At the WC level, Y2ZnSnO6 [C2/m] (5 GPa) shows a calculated band gap of 2.74 eV. At the HSEsol level, NiCu4Al2 [R-3m] shows a calculated band gap of 0.00 eV. At the HSE06 hybrid DFT level, Si6S5 [C2/m] shows a calculated band gap of 0.00 eV. According to r2SCAN meta-GGA, Ba2PtNiS6 [Fm-3m] (2 GPa) has a calculated band gap of 0.00 eV. At the optB88-vdW level, orthorhombic PbO (remark: doubtful: it relaxed to a cell whose proportions differ from the given one's by over 8%) shows a calculated band gap of 1.93 eV. In experiments on it, the band gap is 2.7 eV (β-PbO massicot, orthorhombic). At the GW (G₀W₀@r2SCAN) level, Y3TaO7 [Cmcm] (+2.25% [001]/[100] shear strain) shows a calculated band gap of 5.51 eV. According to HSE06+D3(BJ), Bi6S2Te7 [C2/m] (under biaxial strain of -3% in the (100) plane) has a calculated band gap of 1.01 eV. According to HSE06 hybrid DFT, Ni8As2P [C2/m] (-1.6% biaxial strain in the (001) plane) has a calculated band gap of 0.00 eV. At the HSE06 hybrid DFT level, orthorhombic BeSiN2 [Pna21] (-1.5% biaxial strain in the (001) plane) shows a calculated band gap of 6.36 eV. According to HSE06 hybrid DFT, TiNb3CN3 [P3m1] (+1.6% biaxial strain in the (0001) plane, other dimensions held) has a calculated band gap of 0.00 eV. According to r2SCAN meta-GGA, Cd2Zn4STe2Se3 [Cm] has a calculated band gap of 1.33 eV. At the WC level, PtCoNi2B4 [Pm] shows a calculated band gap of 0.00 eV. At the DFT (PBEsol) level, CrMoPt2Ni12 [Cmmm] shows a calculated band gap of 0.00 eV. According to DFT-LDA, MgSn3O4 [P4mm] has a calculated band gap of 1.05 eV. According to HSE06 hybrid DFT, YLu2NbO7 [Cmcm] has a calculated band gap of 4.29 eV. According to HISS, Ag6Ge2O7 [P21] (+1% uniaxial strain along [001]) has a calculated band gap of 1.91 eV. At the r2SCANh level, SrPbSn2O6 [I-42m] ((100) plane strained biaxially by +3%, remaining dimensions unchanged) shows a calculated band gap of 2.50 eV. At the AM05 level, C2Si3 [Imma] (3 GPa) shows a calculated band gap of 0.00 eV. At the DD-RSH-CAM level, C4H10N2O4 [P212121] (under biaxial strain of -1.5% in the (001) plane) shows a calculated band gap of 9.66 eV. In the lab, unstrained C4H10N2O4 (P212121) shows an optical gap of 5.1 eV (single crystal, UV-vis absorbance and diffuse reflectance edge). According to rVV10, C2N2S [Cmce] has a calculated band gap of 3.59 eV. According to r2SCAN meta-GGA, CuSn2 [Fm-3m] has a calculated band gap of 0.00 eV. According to r2SCAN meta-GGA, FrAgCu2S2 [C2/m] (ordering with C2/m symmetry, 67% of pairs unlike) has a calculated band gap of 1.94 eV. According to HSE12, Ag2TiBr6 [R-3] has a calculated band gap of 2.42 eV. According to HSE06 hybrid DFT, Sr3Mg3In2Ga [P-62m] (constrained to the Ca3Mg3In2Ga lattice) has a calculated band gap of 0.00 eV. At the DFT (PBEsol) level, Mg2Zn5S4Se3 [R3m] shows a calculated band gap of 1.61 eV. At the DD-r2SCANH level, SrIn2S4 [I422] shows a calculated band gap of 3.88 eV. According to GFN1-xTB (tight binding), Ti2Se3 [R-3m] (+2% axial strain in the [11-20] direction) has a calculated band gap of 0.00 eV. At the vdW-DF2 level, LaH2I [R-3m] shows a calculated band gap of 2.36 eV. According to HSE06 hybrid DFT, In4NAs2Sb [R3m] has a calculated band gap of 0.00 eV. According to r2SCAN meta-GGA, CaWO4 [P2/c] has a calculated band gap of 3.80 eV. At the LDA (VWN) level, Rb2MgH4 [I4/mmm] (constrained to the Cs2MgH4 lattice) shows a calculated band gap of 2.78 eV. At the rev-vdW-DF2 level, C6H8Cl2N2Ni [P2/c] shows a calculated band gap of 0.73 eV.